Calculated properties

Task: estimate the PBE result for NbRu₂Ta (space group P4/mmm) (under biaxial strain of +3% in the (100) plane) (remark: doubtful).
Answer: Fermi-surface average of v_F 3.763 10⁵ m/s

Q: What does PBEsol give for hcp nickel (space group P6₃/mmc) (remark: doubtful)?
A: The Fermi-surface average of v_F is 2.161 10⁵ m/s.

Task: estimate the r2SCAN result for GePbCSn (space group P3m1).
Answer: Fermi-surface average of v_F 3.880 10⁵ m/s

Task: estimate the LDA result for indium mononitride (space group Fm-3m) (with the lattice vectors of PrN).
Answer: Fermi-surface average of v_F 3.659 10⁵ m/s

Task: estimate the LDA+SOC result for LiAu3 (space group Pm-3m).
Answer: Fermi-surface average of v_F 7.661 10⁵ m/s

Task: estimate the AM05 result for α′-Ag₃In (space group Pm-3m).
Answer: Fermi-surface average of v_F 12.27 10⁵ m/s, Voigt–Reuss–Hill shear modulus 26.88 GPa, VRH Young's modulus 73.78 GPa, C11 110.2 GPa, C12 89.33 GPa and C44 49.66 GPa
As measured, Ag3In (alloy, P63/mmc) has a Young's modulus of 82.3 GPa (303 K, nanoindentation).

Q: What does LDA give for quicksilver (space group P6/mmm) (+0.8% uniaxial deformation along [0001])?
A: The Fermi-surface average of v_F is 9.920 10⁵ m/s.

Q: What does AM05 give for L12 Pt₃Zn (+1% uniaxial deformation along [001]) (remark: doubtful)?
A: The Fermi-surface average of v_F is 4.066 10⁵ m/s.

Task: estimate the PBE result for Bi₂Tl (space group P6/mmm) (remark: doubtful).
Answer: Fermi-surface average of v_F 10.08 10⁵ m/s

Task: estimate the PBEsol result for L12 Fe3Ni (space group Pm-3m) (-3.6% biaxial strain in the (111) plane, other dimensions held) (remark: doubtful).
Answer: Fermi-surface average of v_F 2.400 10⁵ m/s and strain energy per atom 44.63 meV atom⁻¹

Q: What does revPBE give for Ag₃Ni (space group P4/mmm)?
A: The Fermi-surface average of v_F is 5.471 10⁵ m/s.

Q: What does PBEsol give for EuGeN₂ (space group P3m1)?
A: The Fermi-surface average of v_F is 0.948 10⁵ m/s and the maximum local spin moment is 6.381 μB.

Task: estimate the r2SCAN result for ZrS (space group P63/mmc) (remark: doubtful).
Answer: Fermi-surface average of v_F 3.738 10⁵ m/s

Task: estimate the LDA result for Mg₃Sb (space group Pm-3m) (remark: doubtful).
Answer: Fermi-surface average of v_F 8.664 10⁵ m/s

Q: What does PBE give for PbZnTe2 (space group R-3m) (on the lattice of PbCdTe2)?
A: The Fermi-surface average of v_F is 4.871 10⁵ m/s.

Q: What does r2SCAN give for PbSn (space group Pm-3m) (remark: doubtful)?
A: The Fermi-surface average of v_F is 12.05 10⁵ m/s and the relative total energy (P4/mmm phase taken as zero) is -4.59 meV atom⁻¹.

Task: estimate the r2SCAN result for CuHf (space group Pm-3m).
Answer: Fermi-surface average of v_F 2.593 10⁵ m/s and maximum local spin moment 0.000 μB

Task: estimate the PBE result for NbTi (space group Pm-3m) (remark: doubtful).
Answer: Fermi-surface average of v_F 3.733 10⁵ m/s

Task: estimate the PBE result for bcc elemental antimony (remark: doubtful).
Answer: Fermi-surface average of v_F 13.98 10⁵ m/s and relative total energy (Pm-3m phase taken as zero) 170.9 meV atom⁻¹

Task: estimate the PBEsol result for Cu₂InSn (space group P4/mmm) (with the lattice vectors of Ag₂InSn).
Answer: Fermi-surface average of v_F 10.72 10⁵ m/s

Task: estimate the PBEsol result for MoN₂W (space group Pmm2).
Answer: Fermi-surface average of v_F 5.453 10⁵ m/s

Q: What does SCAN give for L11 PtCu (space group R-3m) (+1% biaxial strain in the (0001) plane)?
A: The Fermi-surface average of v_F is 7.727 10⁵ m/s, the strain energy per atom is 2.962 meV atom⁻¹ and the mean in-plane stress (negative in compression) is 3.741 GPa.

Q: What does r2SCAN give for B2 CuTi (optimized from the CsCl prototype)?
A: The Fermi-surface average of v_F is 3.758 10⁵ m/s and the maximum local spin moment is 0.724 μB.

Task: estimate the PBEsol result for zinc-blende MnN (space group F-43m) (+1% biaxial strain in the (110) plane).
Answer: Fermi-surface average of v_F 1.423 10⁵ m/s, strain energy per atom 0.788 meV atom⁻¹ and mean in-plane stress (negative in compression) 1.254 GPa

Task: estimate the PBE result for titanium monosulphide (space group P-6m2) (+2% uniaxial deformation along [0001]).
Answer: Fermi-surface average of v_F 2.238 10⁵ m/s, strain energy per atom 4.392 meV atom⁻¹ and tension-positive uniaxial stress 5.230 GPa

Task: estimate the PBEsol result for HfZr (space group P-6m2) (at 4.5 GPa) (remark: doubtful).
Answer: Fermi-surface average of v_F 3.058 10⁵ m/s

Q: What does WC give for InS (space group P63mc)?
A: The Fermi-surface average of v_F is 4.201 10⁵ m/s.

Q: What does PBE give for AuInSb₂ (space group C2/m) (remark: doubtful)?
A: The Fermi-surface average of v_F is 8.307 10⁵ m/s.

Task: estimate the PBE result for gamma′-Ni₃Ti.
Answer: Fermi-surface average of v_F 2.573 10⁵ m/s

Task: estimate the PBEsol result for HfN₂Ti (space group P-6m2) (remark: doubtful).
Answer: Fermi-surface average of v_F 4.252 10⁵ m/s

Q: What does PBEsol give for CoNiPd₂ (space group P-6m2)?
A: The Fermi-surface average of v_F is 2.558 10⁵ m/s, the maximum local spin moment is 1.943 μB, the directionally averaged bare plasma frequency is 5.878 eV, the free-carrier plasma energy in the ab plane is 6.080 eV, the c-axis unscreened plasma energy is 5.452 eV and the direction-averaged ρλ is 6.656 10⁻¹⁶ Ω m².

Q: What does LDA give for In (space group Im-3m) (remark: doubtful)?
A: The Fermi-surface average of v_F is 13.64 10⁵ m/s.